Crystal  Space group  Case  Functional  Remark  Result  observed
ZnSe  -  +1% biaxial strain in the (110) plane  r2SCAN meta-GGA  -  lattice thermal conductivity at 300 K, averaged over x, y and z 18.67 W/mK; direction-averaged lattice contribution to the thermal conductivity at 300 K with every element isotopically pure 19.84 W/mK  unstrained ZnSe (cubic, F-43m): thermal conductivity = 18 W/(m K) (single crystal)
tetragonal K₂Ba₂BiSb  No. 115  -  r2SCAN meta-GGA  -  calculated band-gap energy 1.31 eV  -
hexagonal Ti₃Ir₂NiAl₃  No. 189  -  r2SCAN meta-GGA  -  a-axis lattice constant 7.111 Å; c 3.020 Å; density 8.381 g/cm^3; mean NN distance 2.547 Å  -
trigonal Y₃PdIn₂  No. 164  -  DFT (PBEsol)  without LO-TO splitting  maximum zone-center phonon frequency (no LO-TO splitting) 178 cm⁻¹  -
tetragonal Sr₃MgAg₂  No. 123  -  r2SCAN meta-GGA  -  volume 31.9 Å³ per atom  -
Sn2Se5  C2/m  -  r2SCAN meta-GGA  -  ΔE_f -0.14 eV per atom  -
tetragonal Mg₂ScPd₃  No. 123  -  DFT (PBEsol)  -  volume 16.2 Å³ per atom  -
rhombohedral In₂Al₂PBi₃  No. 160  -  vdW-DF-C09  -  electronic DOS in a window of about ±0.2 eV centered on the Fermi energy 0.119 states/eV per atom  -
tetragonal Fe₇Ga  No. 139  -  r2SCAN meta-GGA  -  magnetic moment 2.23 μ_B/atom  -
monoclinic SrS₄  No. 10  -  r²SCAN+rVV10  -  volume 24.3 Å³ per atom  -
Li2O  Fm-3m  -  HSE06 hybrid DFT  -  volume 7.9 Å³ per atom  volume = 8.26 Å³/atom (diffraction)
tetragonal RbKMgCl₄  No. 107  -  optB88-vdW  doubtful: it includes the strain energy of another functional's geometry  ΔE_f -2.22 eV per atom  -